Calculated properties

Task: estimate the Stillinger-Weber (force field) result for HgCd3S2Se2 (space group P3m1) (+2% biaxial strain in the (0001) plane).
Answer: volume 27 Å³/atom

Q: What does r2SCAN give for Cd3ZnSe2Te2 (space group Cm) ([001] axis strained uniaxially by -2%)?
A: The volume is 30 Å³/atom.

Task: estimate the SevenNet-0 (machine-learned potential) result for Li2IrO3 (space group C2/m).
Answer: volume 13 Å³/atom

Q: What does rigid-ion Morse (force field) give for Mg2SiO4 (space group Fd-3m) ([001] axis strained uniaxially by +1%)?
A: The volume is 10 Å³/atom.
In the lab, unstrained Mg2SiO4 (Fd-3m) shows a volume of 9.36 Å³/atom (diffraction).

Task: estimate the PBE result for cotunnite HfO2 (space group Pnma) ((010)-plane biaxial strain: +1%).
Answer: volume 10 Å³/atom
In the lab, unstrained HfO2 (P21/c) shows a volume of 11.53 Å³/atom (diffraction).

Q: What does PET-MAD-S 1.6 (machine-learned potential) give for TlPbI3 (space group Pm-3m) (at 2 gigapascals)?
A: The volume is 45 Å³/atom.
In the lab, TlPbI3 (Cmcm) at ambient pressure shows a volume of 40.81 Å³/atom (diffraction).

Q: What does PBE+D3(BJ) give for Ga6Se5S (space group Cm)?
A: The volume is 24 Å³/atom.

Task: estimate the optB88-vdW result for TiSnS4 (space group P-3m1).
Answer: volume 21 Å³/atom

Q: What does PBE give for Cs2AgAlH6 (space group Fm-3m)?
A: The volume is 15 Å³/atom.

Task: estimate the SevenNet-l3i5 (machine-learned potential) result for alpha-CuInSe2 ((001)-plane biaxial strain: +3%).
Answer: volume 26 Å³/atom
Measurements on unstrained CuInSe2 (I-42d) find a volume of 24.30 Å³/atom (293 K, diffraction).

Q: What does PBE give for wurtzite BeSe (space group P63mc)?
A: The volume is 17 Å³/atom.

Q: What does PET-MAD-S 1.6+D3(BJ) (machine-learned potential) give for ordered MgS0.25Se0.75 (space group Pm)?
A: The volume is 25 Å³/atom.

Task: estimate the GFN1-xTB (tight binding) result for GaN ((0001)-plane biaxial strain: +1.5%).
Answer: volume 13 Å³/atom
Measurements on unstrained GaN (P63mc) find a volume of 11.52 Å³/atom (diffraction).

Q: What does PBEsol give for TaGeSi (space group I4mm)?
A: The volume is 15 Å³/atom.

Q: What does PBE give for WSiC2 (space group P-4m2)?
A: The volume is 12 Å³/atom.

Task: estimate the MACE-MPA-0+D3(BJ) (machine-learned potential) result for GaInN2 (space group Cm).
Answer: volume 13 Å³/atom